HSE06 gives Ru2NbTi (P4/mmm, no. 123) (shear strain of +3.6% between the [100] and [001] directions) (remark: without LO-TO splitting) a highest-frequency Γ mode without LO–TO splitting of 268 cm^-1.

As measured, Si (P63/mmc) has a highest zone-centre phonon of 516 cm⁻¹ (4-layer polytype, powder, Raman at room temperature). PET-MAD-S 1.6 (machine-learned potential) gives 2H-elemental silicon (remark: without LO-TO splitting) a highest-frequency Γ mode without LO–TO splitting of 509 cm^-1.

In the lab, unstrained Mg2SiO4 (spinel, Fd-3m) shows a highest zone-centre phonon of 837 cm⁻¹ (powder, micro-Raman). r2SCAN gives spinel dimagnesium silicate (-1.5% [111] uniaxial strain) (remark: without LO-TO splitting) a highest-frequency Γ mode without LO–TO splitting of 846 cm^-1.

PBEsol predicts that GaRuMg (Pmmm, no. 47) (remark: without LO-TO splitting) has a highest-frequency Γ mode without LO–TO splitting of 319 cm^-1.

optB88-vdW predicts that Os3As2 (P-3m1, no. 164) (remark: without LO-TO splitting) has a highest-frequency Γ mode without LO–TO splitting of 261 cm^-1.

PBEsol gives ordered Si0.5Ge0.125Sn0.375 (P2, no. 3) (+2.4% [001] uniaxial strain, lateral dimensions fixed) (remark: without LO-TO splitting) a highest-frequency Γ mode without LO–TO splitting of 402 cm^-1.

HSE12s gives LiLaSTe (R-3m, no. 166) (remark: without LO-TO splitting) a highest-frequency Γ mode without LO–TO splitting of 316 cm^-1.

PET-OMat-S (machine-learned potential) gives CdMg2S2Se (Cmc21, no. 36) (remark: without LO-TO splitting) a highest-frequency Γ mode without LO–TO splitting of 330 cm^-1.

r2SCAN gives ZnCd2Al2S6 (P1) (remark: without LO-TO splitting) a highest-frequency Γ mode without LO–TO splitting of 439 cm^-1.

PBEsol gives NiAs-type nickel monoantimonide (remark: without LO-TO splitting) a highest-frequency Γ mode without LO–TO splitting of 266 cm^-1.

r2SCAN gives InBi (indium monobismuthide) (P4/nmm, no. 129) (remark: doubtful: it relaxed to a cell whose proportions differ from the given one's by over 8%; without LO-TO splitting) a highest-frequency Γ mode without LO–TO splitting of 136 cm^-1.

PET-MAD-S 1.6 (machine-learned potential) predicts that SnZrSi2CGe3 (Cm, no. 8) (remark: without LO-TO splitting) has a highest-frequency Γ mode without LO–TO splitting of 725 cm^-1.

PET-OMat-S (machine-learned potential) gives Pb3Rh5 (Cmmm, no. 65) (remark: without LO-TO splitting) a highest-frequency Γ mode without LO–TO splitting of 187 cm^-1.

PBEsol predicts that ordered Cd0.5Zn1.5PbO4 (R-3m, no. 166) (remark: without LO-TO splitting) has a highest-frequency Γ mode without LO–TO splitting of 574 cm^-1.

r2SCAN gives Ca6Se3O2 (C2/m, no. 12) (biaxially strained by +0.5% in the (001) plane) (remark: without LO-TO splitting) a highest-frequency Γ mode without LO–TO splitting of 307 cm^-1.

MACE-MPA-0 (machine-learned potential) gives ScAg5 (P4/mmm) (remark: without LO-TO splitting) a highest-frequency Γ mode without LO–TO splitting of 174 cm^-1.

r2SCAN gives AuAg2Pt3Ca3Sr3 (C2, no. 5) (biaxially strained by +1.2% in the (100) plane) (remark: without LO-TO splitting) a highest-frequency Γ mode without LO–TO splitting of 178 cm^-1.

PET-OMAD-S (machine-learned potential) predicts that Ba2Y2AsP (Imma) (on the lattice of Ba2Sc2AsP) (remark: without LO-TO splitting) has a highest-frequency Γ mode without LO–TO splitting of 248 cm^-1.

PET-OMAD-S (machine-learned potential) predicts that ordered AlAs0.625Sb0.375 (R3m, no. 160) (remark: without LO-TO splitting) has a highest-frequency Γ mode without LO–TO splitting of 364 cm^-1.

r2SCAN gives Ag4Zn4Ge (I4/mmm, no. 139) (remark: without LO-TO splitting) a highest-frequency Γ mode without LO–TO splitting of 162 cm^-1.

SevenNet-0+D3(BJ) (machine-learned potential) gives SiSSe (C2/m, no. 12) (biaxially strained by -4.5% in the (001) plane) (remark: without LO-TO splitting) a highest-frequency Γ mode without LO–TO splitting of 590 cm^-1.

Experimentally, unstrained WSe2 (P63/mmc) has a highest zone-centre phonon of 310 cm⁻¹ (resonant Raman scattering). rev-vdW-DF2 predicts that 2H-tungsten(IV) selenide (P63/mmc, no. 194) (-2% [0001] uniaxial strain) (remark: without LO-TO splitting) has a highest-frequency Γ mode without LO–TO splitting of 301 cm^-1.

HSE06 gives orthorhombic platinum monosilicide (Pnma, no. 62) (biaxially strained by +3% in the (100) plane) (remark: without LO-TO splitting) a highest-frequency Γ mode without LO–TO splitting of 399 cm^-1.

Experimentally, GaS (layered hexagonal, P63/mmc) has a highest zone-centre phonon of 359 cm⁻¹ (Raman spectroscopy). r2SCAN gives GaS (Pnnm) (remark: without LO-TO splitting) a highest-frequency Γ mode without LO–TO splitting of 399 cm^-1.